Simulation summary

ordered Sn0.5Ge2.5C [No. 35] was studied in DFT (PBEsol), where its lowest ω_opt(Γ) (< 0 if imaginary) equals 72.75 1/cm.

ordered SrNiRuSi1.5Ge0.5 [No. 5] (-0.75% (001) biaxial strain) was studied in HSE12s+SOC, where its density of states within about 0.2 eV of the Fermi energy equals 0.241 states/eV per atom, its E_strained − E_unstrained equals 1.208 meV per atom and its average in-plane normal stress (+ tensile, − compressive) equals -1.536 GPa.

When AlN (F-43m) is measured, the smallest direct gap is 5.93 eV (film, spectroscopic ellipsometry). rock-salt AlN (-0.8% [111] uniaxial strain) was studied in TASK, where its theoretical minimum direct band gap equals 7.637 eV.

MgPtSi [No. 216] was studied in MS1, where its heat of formation equals -0.54 eV atom⁻¹.

Within HSE06 hybrid DFT, Y2Ir2Cu [No. 71] (-1.5% [010] uniaxial strain) is found to have a density of states within about 0.2 eV of the Fermi energy of 0.446 states/eV per atom, an E_strained − E_unstrained of 1.581 meV per atom and a uniaxial stress σ (positive in tension) of -1.643 GPa.

Within r2SCAN meta-GGA, ordered Ba0.5Sr2.5SiO5 [No. 42] (-3.6% (001) biaxial strain) (remark: without LO-TO splitting) is found to have a highest phonon wavenumber at q = 0 (without LO–TO splitting) of 960 1/cm.

Sr2Bi2O7 [No. 74] (+0.5% (010) biaxial strain) was studied in MACE-MPA-0 (machine-learned potential), where its lowest ω_opt(Γ) (< 0 if imaginary) equals 44.49 1/cm.

As measured, unstrained YC2 (I4/mmm) has a volume of 13.95 Å³/atom (diffraction). tetragonal YC2 [I4/mmm] (+2% biaxial strain in the (001) plane) was studied in HSE06 hybrid DFT, where its atomic volume equals 14.4 Å^3/atom.

MnPd2Pb [No. 225] was studied in DFT (PBEsol), where its lowest ω_opt(Γ) (< 0 if imaginary) equals 97.48 1/cm.

ordered Ge0.75Si0.25 [No. 115] (at 2 GPa) was studied in PET-OMat-S (machine-learned potential), where its atomic volume equals 22.2 Å^3/atom.

Within HSE06 hybrid DFT, HfZrMoRh [No. 99] is found to have an elastic stiffness constant C13 of 109.4 GPa, an elastic stiffness constant C33 of 297.9 GPa, an elastic stiffness constant C44 of 54.32 GPa, a Poisson's ratio (Voigt–Reuss–Hill average) of 0.370, a longitudinal wave velocity of the polycrystalline aggregate of 4.711 km s⁻¹ and an aggregate shear-wave velocity V_S of 2.140 km s⁻¹.

Mg6ZrO8 [No. 225] was studied in HSE06 hybrid DFT (remark: doubtful: it includes the strain energy of another functional's geometry), where its heat of formation equals -2.88 eV atom⁻¹.